| compound | space group | case | observed | theory | remark | result |
|---|---|---|---|---|---|---|
| In2Al2P3Sb | Amm2 | - | - | PET-OMat-S (machine-learned potential) | without LO-TO splitting | ω_max(Γ) 400 cm⁻¹ |
| Ga7P2As4Sb | R3m | - | - | r2SCAN+rVV10 | - | theoretical minimum direct band gap 0.211 eV |
| WMoAl10 | P312 | - | - | PBEsol | - | lowest zone-center optical phonon frequency (negative if imaginary) 129.4 cm⁻¹; ρph(300 K) in the ab plane 10.75 μΩ·cm; c-axis electron-phonon resistivity at room temperature 16.27 μΩ·cm; electron-phonon coupling parameter 0.164; electron mean free path at room temperature 21.54 nm |
| InTl4P3S3 | Pmm2 | - | - | r2SCAN | - | volume per atom 28 Å³/atom |
| Na2BiOF5 | I4mm | - | - | PBE0 | - | theoretical bandgap energy 4.6 eV |
| ordered Ba0.5Sr0.5Te | P4/mmm | under uniaxial strain of -1% in the [001] direction | - | WC | - | energy difference ΔE with respect to the unstrained lattice 1.056 meV atom⁻¹; σ (uniaxial, tension positive) -0.907 GPa |
| Co3Si2 | R-3m | - | - | r2SCAN | - | net magnetization 0.3 μ_B/atom |
| NiO2F | C2221 | - | - | PET-OMat-S (machine-learned potential) | - | Hill shear modulus 30.17 GPa; Young's modulus (Voigt–Reuss–Hill average) 78.50 GPa; Poisson's ratio (Voigt–Reuss–Hill average) 0.301; polycrystalline longitudinal sound velocity 5.000 km/s; speed of sound (shear waves, polycrystal) 2.668 km/s; ΘD (elastic) 402.2 K |
| Sr2SbI | R-3m | - | - | r2SCAN | - | volume per atom 40 Å³/atom |
| KHCl2 | R-3m | - | - | PET-MAD-S 1.6 (machine-learned potential) | - | bulk modulus B0 13 GPa |
| BaSrAg4Ge2Si2 | Amm2 | +1.5% biaxial strain in the (001) plane | - | WC | - | electronic DOS in a window of about ±0.2 eV centered on the Fermi energy 0.342 states/eV per atom |
| ZnMgKBO3Br2 | R3 | - | - | r2SCAN+D3(BJ) | - | orientationally averaged electronic relative permittivity εr,∞ 2.419; direction-averaged n(0) 1.556; birefringence n∥ − n⊥ relative to the optic axis 0.017 |
| Al2CuZr | Cmcm | - | - | MS2 | - | electronic DOS in a window of about ±0.2 eV centered on the Fermi energy 0.688 states/eV per atom |
| L12 SnPd3 | - | ε_biax = +1.2% in the (001) plane | - | PBEsol+DMFT | - | largest paramagnetic-state d-shell local moment at long times 0.019 μB; instantaneous d-shell moment (maximum over sites) 0.675 μB; quasiparticle mass enhancement 1.027 |
| Co4NiTi | F-43m | - | - | r2SCAN | doubtful | net magnetization 1.0 μ_B/atom |
| PtAu2Zn | P4/mmm | on the lattice of NiAu2Zn | - | WC | - | electronic DOS in a window of about ±0.2 eV centered on the Fermi energy 0.268 states/eV per atom |
| ZnTi2Ge3 | Amm2 | - | - | LDA | doubtful: it includes the strain energy of another functional's geometry | ΔEf -0.5 eV atom⁻¹ |
| Al5CuTa2 | P4/mmm | fixed Mo2CuAl5 cell | - | WC | - | theoretical bandgap energy 0.0 eV |
| ordered Ba0.4Sr0.4Ca0.2O | Cm | - | - | HSEsol+SOC | doubtful: the cell and its end members may not have kept one structure | mixing energy relative to Sr4CaO5 and Ba4CaO5 in the I4/m structure 22.80 meV atom⁻¹ |
| Rb3TlCl4 | I4/mmm | +1.5% biaxial strain in the (100) plane | - | r2SCAN | without LO-TO splitting | ω_max(Γ) 135 cm⁻¹ |
| MgGeSnS3 | P3m1 | - | - | GLLB-SC | - | electron effective mass 0.34 m0 |
| WTa2HfO10 | P4mm | - | - | PBEsol | - | lowest zone-center optical phonon frequency (negative if imaginary) -25.07 cm⁻¹; orientationally averaged electronic relative permittivity εr,∞ 4.631; direction-averaged n(0) 2.152 |
| NdSeF | Cmme | fixed NdTeF cell | - | PBEsol | - | mean nearest-neighbour distance 2.768 Å; ⟨d⟩ from the Se site to its 13 NNs 3.380 Å |
| Ir5V | P4/mmm | - | - | MACE-MPA-0 (machine-learned potential) | - | volume per atom 14 Å³/atom |
| SnGaAu | F-43m | - | - | PBEsol | - | elastic constant C44 12.58 GPa; free-carrier plasma energy averaged over all directions 6.956 eV; bulk resistivity × MFP, directional mean 11.57 10⁻¹⁶ Ω m²; Poisson's ratio (Voigt–Reuss–Hill average) 0.424; polycrystalline longitudinal sound velocity 3.168 km/s; speed of sound (shear waves, polycrystal) 1.153 km/s |
| theta-alumina | C2/m | under uniaxial strain of +1.6% in the [100] direction | - | r2SCAN | - | energy difference ΔE with respect to the unstrained lattice 1.500 meV atom⁻¹; σ (uniaxial, tension positive) 3.477 GPa |
| ZrSSe | P3m1 | - | - | PBE0 | - | theoretical minimum direct band gap 2.740 eV |
| L12-ordered PtFe3 | - | ε_biax = +3% in the (111) plane | unstrained PtFe3 (Pm-3m): volume = 12.97 Å³/atom (diffraction) | HSE06 | - | volume per atom 14 Å³/atom |
| Ni3RuLu2 | R-3m | ε_biax = -3.6% in the (10-10) plane | - | WC | - | volume per atom 14 Å³/atom |
| chalcostibite copper antimony disulfide | - | under uniaxial strain of -0.8% in the [010] direction | unstrained CuSbS2 (Pnma): smallest direct gap = 1.6 eV (300 K, optical absorption) | RS-DDH | - | theoretical minimum direct band gap 1.575 eV |
| KB3S5 | P1 | +2.4% uniaxial strain along [010], other dimensions held | - | evGW0@r2SCAN | - | theoretical minimum direct band gap 4.743 eV |
| Co6LiP4 | P-6m2 | - | - | PBEsol+DMFT | - | largest paramagnetic-state d-shell local moment at long times 0.169 μB; instantaneous d-shell moment (maximum over sites) 1.371 μB; quasiparticle mass enhancement 1.348 |